Formula & Space group & System & Functional & Remark & Result & experiment \\
\hline
PdNi$_{2}$Zn & P4/mmm & - & GGA-PBEsol & - & aggregate compressional wave velocity V$_{P}$ 5.292 km s⁻¹; v$_{t}$ (polycrystal) 2.582 km s⁻¹; Θ$_{D}$ (elastic) 376.3 K & - \\
Cd4MnS4Se & I-4 & spins ferromagnetic & mBJ & - & max. atomic spin moment m$_{s}$ 4.277 Bohr magnetons & - \\
MgZn$_{5}$Se$_{2}$Te$_{4}$ & P3m1 & - & SCAN & - & electron band mass 0.13 m0 & - \\
PuGaSn & P6/mmm & - & AM05 & - & mean atomic volume 22.0 A^3/atom & - \\
K$_{3}$TeO$_{3}$F$_{3}$ & R3 & biaxially strained by +1.5% in the (0001) plane & GGA-PBEsol & - & electron band mass 0.77 m0 & - \\
RuCuAl & Imma & uniaxial [001] strain of -0.5% & PET-OMat-S (machine-learned potential) & - & mean atomic volume 13.1 A^3/atom & - \\
C$_{2}$N$_{4}$O$_{4}$Te$_{3}$ & C2/c & - & mBEEF & doubtful: it includes the strain energy of another functional's geometry & formation energy 0.36 eV atom⁻¹ & - \\
MnFe3Ni8 & Fmmm & - & r²SCAN & - & mean atomic volume 11.2 A^3/atom & - \\
LiLa$_{2}$FeO$_{6}$ & R$\bar{3}$ & uniaxial [0001] strain of +1.5%, laterally clamped & GGA-PBEsol & not the ground state; doubtful & hole conductivity effective mass (directional harmonic mean) 1.333 m0 & - \\
TaRhCoPt & Pmmm & - & GGA-PBEsol & - & incompressibility 281 GPa & - \\
CsLiZrF$_{6}$ & P312 & (0001) biaxial strain, ε$_{∥}$ = +3%, ε$_{⊥}$ = 0 & HSE & - & average nearest-neighbor distance 2.152 Å; shortest Li–neighbor distance in the first coordination shell 2.136 Å; distance from lithium to the furthest atom in its first coordination sphere 2.136 Å & - \\
ordered Zr$_{0.75}$Ti$_{0.25}$O$_{2}$ & P$\bar{4}$3m & biaxially strained by -1.2% in the (001) plane & HSE & - & crystal density 5.838 g/cm³; average nearest-neighbor distance 1.982 Å; shortest Zr–neighbor distance in the first coordination shell 2.074 Å; distance from zirconium to the furthest atom in its first coordination sphere 2.334 Å; strain component in the direction normal to (001) 0.911 % & - \\
Ga$_{2}$S$_{2}$Te & I4$_{1}$md & - & r²SCAN & - & mean atomic volume 26.0 A^3/atom & - \\
Mo$_{3}$TaSe$_{4}$Te$_{4}$ & Pm & - & r²SCAN+rVV10 & - & mean Ta-site bond distance (CN = 6) 2.670 Å & - \\
InAl$_{3}$N$_{2}$As$_{2}$ & Cmm2 & - & DFT-LDA & - & mean density of states in a window of roughly ±0.2 eV centred on E$_{F}$ 0.230 states/eV per atom & - \\
MgFePd$_{6}$ & P4/mmm & (001) biaxial strain, ε$_{∥}$ = +2%, ε$_{⊥}$ = 0 & GGA-PBEsol & - & magnetic moment per atom 0.52 Bohr magnetons per atom & - \\
SrCuSeF & P4/nmm & - & HSEsol & - & calculated E$_{g}$ (direct) 2.537 eV; hole conductivity effective mass (directional harmonic mean) 0.653 m0 & SrCuSeF (P4/nmm): optical gap 2.8 eV (at an unstated temperature, by optical transmission, on a film) \\
RhGa & P213 & +2% biaxial strain in the (001) plane & PET-MAD-S 1.6 (machine-learned potential) & - & strain energy per atom 7.417 meV atom⁻¹; average of the two in-plane principal stresses (tension taken as positive) 4.080 GPa & - \\
LaYO$_{3}$ & R$\bar{3}$ & under 6 GPa & r²SCAN & - & calculated band-gap energy 4.55 eV & - \\
SrLi$_{2}$Au$_{2}$Al$_{2}$ & R$\bar{3}$m & in the unit cell of SrMg$_{2}$Au$_{2}$Al$_{2}$ & PET-OMat-S (machine-learned potential) & - & G$_{VRH}$ 12.14 GPa; VRH-averaged elastic modulus E 30.95 GPa; single-crystal elastic constant C11 73.31 GPa; single-crystal elastic constant C12 38.55 GPa; single-crystal elastic constant C13 9.77 GPa; single-crystal elastic constant C33 15.55 GPa & - \\
4H-Ge & - & shear strain of +1.5% between the [11$\bar{2}$0] and [1$\bar{1}$00] directions & GGA-PBEsol & - & strain energy per atom 0.771 meV atom⁻¹; shear stress 0.714 GPa & - \\
Al$_{4}$B$_{2}$N$_{4}$AsP & Cm & in the unit cell of Ga$_{4}$B$_{2}$N$_{4}$AsP & DFT-LDA & - & electron band mass 0.32 m0 & - \\
Sc2CrCu9 & P4/mmm & - & AM05 & - & magnetic moment per atom 0.36 Bohr magnetons per atom & - \\
Sb$_{4}$TeSe$_{3}$Cl$_{4}$ & P3m1 & biaxially strained by -2.4% in the (0001) plane & DFT-LDA & - & hole conductivity effective mass (directional harmonic mean) 0.471 m0; strain energy per atom 7.043 meV atom⁻¹; average of the two in-plane principal stresses (tension taken as positive) -1.760 GPa & - \\